DFT results

| formula | symmetry | system | theory | calculated electronic band gap [eV] | observed |
|---|---|---|---|---|---|
| ordered GaP$_{0.5}$Sb$_{0.5}$ | No. 156 | +1% biaxial strain in the (0001) plane | PBE+D3 | 0.00 | - |
| YNbO$_{4}$ | No. 31 | - | PBE | 2.71 | YNbO4 (monoclinic fergusonite, C2/c): band gap = 4.55 eV (powder, UV-vis diffuse reflectance) |
| ZnLa2O4 | I4/mmm | - | PBEsol | 0.39 | - |
| Zr$_{2}$NSe | No. 123 | on the lattice of Zr2NS | PBEsol | 0.00 | - |
| ordered Ge$_{0.75}$Si$_{0.25}$ | No. 156 | -1.5% biaxial strain in the (0001) plane | PBE0 | 1.48 | - |
| ordered Ga$_{0.5}$Al$_{0.5}$N | No. 5 | - | HSE06@PBE | 3.43 | - |
| In$_{2}$GaP$_{3}$ | No. 119 | -1% biaxial strain in the (001) plane | HSE06@PBE | 1.61 | - |
| Sc$_{2}$Sb$_{2}$Te$_{3}$ | No. 166 | on the lattice of Sc2Bi2Te3 | PBE+D3(BJ) | 0.00 | - |
| NaLaO$_{2}$ | No. 166 | - | HSE06@PBE | 5.51 | - |
| 6H-ZnSe | - | +3% uniaxial strain along [1-100] | PBEsol | 1.14 | ZnSe (F-43m): band gap = 2.7 eV (p-type) |
| SiSe$_{2}$ | No. 122 | - | LDA | 2.09 | SiSe2 (phase not stated): band gap = 2.4 eV |
| Ba2Mn3As2O2 | I4/mmm | on the lattice of Ba2Zn3As2O2 | HSEsol | 0.00 | - |
| HfSTe | - | atomically thin sheet | r2SCAN | 0.48 | - |
| Sr2TiSnO6 | Fm-3m | - | LDA | 3.15 | - |
| CdCl2-type MgCl$_{2}$ | - | +3% biaxial strain in the (0001) plane, other dimensions held | GW (G0W0 from PBE) | 7.79 | unstrained MgCl2 (R-3m): band gap = 9.2 eV |
| HfSiO$_{4}$ | No. 69 | -1.2% biaxial strain in the (100) plane | PBEsol | 4.48 | unstrained HfSiO4 (amorphous): band gap = 6.0 eV |